Crystal & System & Method & Remark & Result & experiment \\
\hline
In$_{0.1875}$Al$_{0.25}$Ga$_{0.5625}$N/Al$_{0.3125}$Ga$_{0.6875}$N interface on a (0001) GaN substrate & - & HSE06 + spin-orbit coupling & this method failed a lab check: barrier for holes & hole barrier from the first layer into the second 0.171 eV & - \\
tetragonal Ba$_2$PbO$_4$(110) on TiO$_2$(110) (P4$_2$/mnm) & - & r2SCAN+rVV10 & - & work of separation 1.52 J/m²; shortest distance across 1.80 Å; interface dipole -1.29 eV & - \\
cubic GeTe(100) on cubic BaO(100) & - & r2SCAN+rVV10 & - & work of separation 0.705 J/m²; shortest distance across 1.80 Å; interface dipole 2.31 eV & - \\
C40 TaGe$_2$ & compare: mixture & LDA & - & volume in LDA 15.46 Å³ per atom; formation energy in LDA -0.319 eV per atom & volume 15.79 Å³/atom (diffraction) \\